## Ti2Sn in #194
r2SCAN meta-GGA results
a: 4.730 angstrom
lattice parameter c: 5.621 angstrom
crystallographic density D_x: 6.540 g/cm3
average nearest-neighbour interatomic distance: 2.757 angstrom
shortest bond length from Ti to its first coordination sphere: 2.731 angstrom
d_max from Ti to its first coordination shell: 3.071 angstrom
measured: a = 4.653, c = 5.7 Å (diffraction)

## Au2AsSe in #166
HSE06 hybrid DFT results
formation enthalpy: 0.16 eV per atom

## NbTi2Si2C5 in P3m1
GGA-PBEsol results
average volume per atom: 12.1 Å³/atom

## NbWCu2Al4 in C2
PET-OMAD-S (machine-learned potential) results
average volume per atom: 14.4 Å³/atom

## Zn5HgS6 in #1, constrained to the Zn5HgSe6 lattice
DFT-LDA results
calculated E_g: 0.97 eV

## C10H10Cl2ZnN6O2 in #2, constrained to the C10H10Cl2HgN6O2 lattice
r2SCAN+D3(BJ)-ATM results
harmonic mean of the directional hole effective masses: 3.123 m_0

## Ti2WMoS8 in #25
rev-vdW-DF2 results
optical reflectance for 589 nm light: 33.95 %
refractive index at 589 nm: 3.670
refractive index at 193 nm: 1.436
extinction coefficient k at 193 nm: 1.969

## Cu4Ag2Al9 in P-1
PET-MAD-S 1.6 (machine-learned potential) results
frequency of the lowest Γ-point optical mode (negative values denote imaginary frequencies): 73.41 cm^-1

## Hf3TiSe8 in #166, external pressure of 3 GPa
r2SCAN+D3(BJ) results
a: 7.299 angstrom
lattice parameter c: 18.08 angstrom
crystallographic density D_x: 7.255 g/cm3
average nearest-neighbour interatomic distance: 2.593 angstrom
shortest bond length from Hf to its first coordination sphere: 2.631 angstrom
d_max from Hf to its first coordination shell: 2.634 angstrom

## ReSSe in #160
WC results
remark: doubtful: it includes the strain energy of another functional's geometry
formation enthalpy: -0.25 eV per atom

## La3FeAl2O9 in #65, +0.8% axial strain in the [010] direction
GGA-PBEsol results
remark: doubtful
average volume per atom: 10.8 Å³/atom

## Hf2Sn3Se10 in #12
HSE06+D3(BJ) results
calculated direct band gap: 0.883 eV

## C40 TaSi2 in #181, -0.75% (0001) biaxial strain
SCAN results
calculated E_g: 0.00 eV
measured: unstrained TaSi2 (P6422): band gap 0 eV (a metal, no gap)

## Ag2SiSe3 in #9, external pressure of 6 GPa
GGA-PBEsol results
crystallographic density D_x: 6.586 g/cm3
average nearest-neighbour interatomic distance: 2.343 angstrom
shortest bond length from Se to its first coordination sphere: 2.218 angstrom
d_max from Se to its first coordination shell: 3.325 angstrom
volumetric change: -15.31 %

## CuZnGa2 in #63
HISS results
calculated E_g: 0.00 eV

## ZrMo3S2Te6 in P3m1, on the lattice of TiMo3S2Te6
rev-vdW-DF2 results
calculated E_g: 0.00 eV

## CsAsO2 in #152
GGA-PBEsol results
remark: doubtful: the cell is unstable against strain in DFT
elastic constant C11: -138.0 GPa
elastic constant C12: 185.8 GPa
elastic constant C13: 4.40 GPa
elastic constant C33: 49.03 GPa
elastic constant C44: 4.09 GPa

## Cr7Al in I4/mmm
r2SCAN meta-GGA results
remark: doubtful: the cells may be in different spin or electronic states, so their differences needn't come from the stated change
average DOS within approximately ±0.2 eV of the Fermi level: 0.760 states/eV per atom
G_Hill: 118.8 GPa
E_VRH: 307.3 GPa
elastic constant C11: 411.5 GPa
elastic constant C12: 168.6 GPa
elastic constant C13: 171.2 GPa

## VSe in Cmcm
PBEsol+DMFT results
calculated E_g: 0.38 eV

## Ba4AgAu2Bi in #160, R3m-ordered, unlike-pair fraction 75%
GAM results
remark: doubtful: it includes the strain energy of another functional's geometry
formation enthalpy: -0.42 eV per atom

## La4NiPdN4 in #65
r2SCAN meta-GGA results
remark: doubtful: the average over energy may be far from the value at the Fermi level itself, and can even change the other way
average DOS within approximately ±0.2 eV of the Fermi level: 0.137 states/eV per atom

## IrRh2Fe3Co2 in #69
SOGGA results
average DOS within approximately ±0.2 eV of the Fermi level: 1.329 states/eV per atom
spin polarization near E_F: 5.29 %
largest on-site spin moment: 2.702 Bohr magnetons

## HfSiO4 in F-43m, -1.2% uniaxial strain along [110]
GGA-PBEsol results
frequency of the lowest Γ-point optical mode (negative values denote imaginary frequencies): 31.15 cm^-1
one-third of the trace of the high-frequency dielectric tensor: 2.257
static refractive index n(0) averaged over directions: 1.502
measured: unstrained HfSiO4 (phase not stated): electronic permittivity 3.8

## K4HgP2 in #166, under biaxial strain of +1% in the (11-20) plane, other dimensions fixed
r2SCAN meta-GGA results
remark: doubtful
harmonic mean of the directional hole effective masses: 2.428 m_0